r2SCAN+rVV10 predicts that GeH2I2 (C2/m) has an electron effective mass m* of 0.34 m_0.

HSE06+D3 predicts that rhombohedral S (R-3) has an atomic volume of 26.0 Å³ per atom. Experiment gives it a volume of 23.56 Å³/atom (183 K, diffraction).

DFT-PBEsol predicts that V5PtC2 (Immm) (remark: without LO-TO splitting) has a highest Γ-point phonon frequency of 657 cm-1.

DFT-PBEsol predicts that the Ti-Ag-Pd compound Ti3Ag3Pd2 (R-3m) has a calculated band gap of 0.00 eV.

DFT (r2SCAN) predicts that Ga2Al3NP4 (R3m) (in the unit cell of Ga2Al3NAs4) has a ⟨dNN⟩ of 2.284 Å and a ⟨dNN⟩ (P site, 4-fold coordination) of 2.400 Å.

DFT (r2SCAN) predicts that manganese aluminum silicide (Mn2Al2Si) (P-3m1) has a DOS near EF (about ±0.2 eV) of 0.534 states/eV per atom, a spin polarisation of the electronic states near the Fermi level of -52.16 %, a Voigt–Reuss–Hill shear modulus of 59.42 GPa, a polycrystalline Young's modulus (Hill) of 152.4 GPa, an elastic modulus C11 of 200.7 GPa and an elastic modulus C12 of 118.3 GPa.

DFT (LDA) predicts that Li3YBi2 (P-3m1) has a DOS near EF (about ±0.2 eV) of 0.089 states/eV per atom.

DD-RSH-CAM predicts that Sr5N2Se2 (C2/m) (ε_biax = +3% in the (001) plane) has a calculated lowest direct bandgap of 1.955 eV.

GLLB-SC predicts that SiO2 (P1) (+2% uniaxial strain along [100]) has an electron effective mass m* of 0.64 m_0. When SiO2 (amorphous) is measured, the electron mass is 0.5 m_e (film, tunnelling effective mass, thermally grown thin oxide, Fowler-Nordheim tunnelling).

MACE-MPA-0 (machine-learned potential) predicts that the Mn-Co-Al-Ga compound MnCo3Al2Ga2 (P4/mmm) (ordered P4/mmm structure with 8% unlike-atom pairs) has an atomic volume of 12.2 Å³ per atom.

DFT-PBEsol predicts that iron platinum arsenide (FePtAs6) (C2/m) has an atomic volume of 18.3 Å³ per atom.

DFT-PBEsol predicts that MgZn3STe3 (Amm2) (uniaxial [100] strain of -1%) has an electron effective mass m* of 0.10 m_0.

r2SCAN+rVV10 predicts that Sn2STe (P4/mmm) has an energy difference ΔE with respect to the Amm2 phase of 43.48 meV atom⁻¹.

HISS predicts that Rh2Pd2SbAs (P4mm) has a calculated band gap of 0.00 eV.

DFT-PBEsol predicts that the Ca-Au-Ga compound CaAuGa (Pnma) (sheared by +1.8% between the [001] and [100] axes) has a DOS near EF (about ±0.4 eV) of 0.484 states/eV per atom, a total energy per atom referenced to zero strain of 0.462 meV atom⁻¹ and a shear stress of 0.380 GPa.

MACE-MPA-0+D3(BJ) (machine-learned potential) gives montroydite (HgO) (Pnma) (uniaxial [010] strain of -2.4%) an atomic volume of 16.6 Å³ per atom. In experiments on unstrained HgO (Pnma), the volume is 16.07 Å³/atom (diffraction).

PET-OMat-S (machine-learned potential) gives the Sc-Pd-Al compound ScPd5Al4 (P4/mmm) an elastic modulus C44 of 66.56 GPa, a νH of 0.349, a polycrystalline longitudinal sound velocity of 5.153 km s⁻¹, a polycrystalline transverse sound velocity of 2.481 km s⁻¹ and a Debye temperature ΘD from the average sound velocity of 334.9 K.

LDA (VWN) gives delafossite ScCuO2 (R-3m) a calculated lowest direct bandgap of 2.227 eV. As measured, it has an optical gap of 3.88 eV (3-layer polytype, powder, UV-vis absorption spectra).

LAK predicts that mercury arsenide (HgAs2) (Pna21) (in the unit cell of ZnAs2) (remark: doubtful) has an orientationally averaged effective hole mass (harmonic average) of 0.340 m_0.

DFT (r2SCAN) gives Y2FeCoGe4 (C2) (+2.25% biaxial strain in the (001) plane) a calculated band gap of 0.00 eV.

DFT (r2SCAN) predicts that the Ni-Ag-In compound NiAg2In3 (P3m1) has a heat of formation of 0.14 eV atom⁻¹.

DFT-PBEsol predicts that the In-Ga-Bi compound InGaBi2 (Amm2) has a heat of formation of 0.04 eV atom⁻¹.

DFT (r2SCAN) predicts that the Y-Sc-Ni compound Y2ScNi9 (R-3m) has a magnetic moment per atom of 0.15 Bohr magnetons per atom.

r2SCAN+rVV10 predicts that NbPtS2Te2 (P2/m) (remark: doubtful: it relaxed to a cell whose proportions differ from the given one's by over 8%) has an atomic volume of 24.3 Å³ per atom.